Crystal	Symmetry	System	Theory	Calculated energy gap [eV]	measured
CaBi$_{2}$SnO$_{6}$	R$\bar{3}$	(0001) in-plane biaxial strain of +1.5%, no out-of-plane cell relaxation	HSE06	4.15	-
Co3NiCu	R3m	+0.8% uniaxial strain along [0001]	PBE	0.00	-
Co$_{2}$Si (dicobalt silicide)	Fm$\bar{3}$m	ferromagnetic	revPBE	0.00	Co2Si (Pnma): band gap = 0 eV (metallic, no gap)
Sb$_{4}$AlP$_{2}$As$_{3}$	I$\bar{4}$m2	-	HSEsol	0.00	-
PtSi (platinum silicide)	Pm$\bar{3}$m	P = 1.5 GPa	PBEsol	0.00	PtSi (B31, Pnma) at ambient pressure: band gap = 0 eV (a metal, no gap)
BaBrI	F$\bar{4}$3m	-	GW (G₀W₀@PBEsol)	6.01	BaBrI (Pnma): optical gap = 5.3 eV (78 K)
ordered Mg₀.₅Cd₀.₅Cl₂	-	two-dimensional crystal, under an in-plane biaxial strain of +0.75%	HSE06@PBE	5.72	-
ZrO2	P42/nmc	-	GW (G₀W₀@PBE)	5.53	band gap = 5.8 eV (tetragonal)
GeSiS$_{4}$	I$\bar{4}$	-	GW (G₀W₀@PBE)	3.83	-
Ag$_{6}$SiMoO$_{8}$	R3	-	PBE	0.84	-
In6PAs5	P3m1	-	HSE06	0.56	-
Cd$_{2}$SeTe	R3m	+2% biaxial strain parallel to (0001)	LAK	0.81	-
InCl$_{3}$ (indium(III) chloride)	P$\bar{3}$m1	P = 12 GPa	AM05	0.52	-
GaAlAs2	Cm	P3m1 order	HSE06	1.39	-
Cs$_{3}$Ag$_{2}$Cl$_{5}$	P4/mmm	-	HSE06@PBE	3.75	-
Sc$_{3}$InN$_{4}$	I4/mmm	-	HSEsol	1.58	-